compound	space group	system	experiment	functional	volume [Å³/atom]
simple cubic Bi	Pm-3m	at 2 GPa	Bi (R-3m) at ambient pressure: volume 35.39 Å³/atom (diffraction)	PBE	33.8
orthorhombic Ag-Cu-Al compound AgCuAl	Imm2	uniaxially strained by +2% along [001]	-	MACE-MPA-0 (machine-learned potential)	14.7
monoclinic Ba2SrTi3O9 (barium strontium titanium oxide)	Cm	-	-	PBEsol	12.5
gallium mononitride	-	-	volume 11.52 Å³/atom (diffraction)	RPBE	12.2
Li2BaSi4	Ima2	-	-	r²SCAN+D4	23.2
tetragonal Sr3HfZr2O9 (strontium hafnium zirconium oxide)	P4/mmm	-	-	CHGNet 0.3.0 (machine-learned potential)	14.6
triclinic ordered PtS0.5Se1.5	P1	-	-	PBE+D3(BJ)	19.2
cubic elemental lithium	Im-3m	-	volume 21.61 Å³/atom (293 K, diffraction)	r2SCAN	21.0
trigonal ordered GaTe0.5Se0.5	P3m1	-	-	PET-MAD-S 1.6+D3(BJ) (machine-learned potential)	27.3
orthorhombic MgFeO2 (magnesium iron oxide)	Pmmm	ε_biax = +0.5% in the (001) plane	-	PBE	9.9
GaAlNP	Pmm2	+1% uniaxial strain along [100]	-	PBE	15.6
Li2Be2CTe	P4mm	at 5 GPa	-	PW91	12.2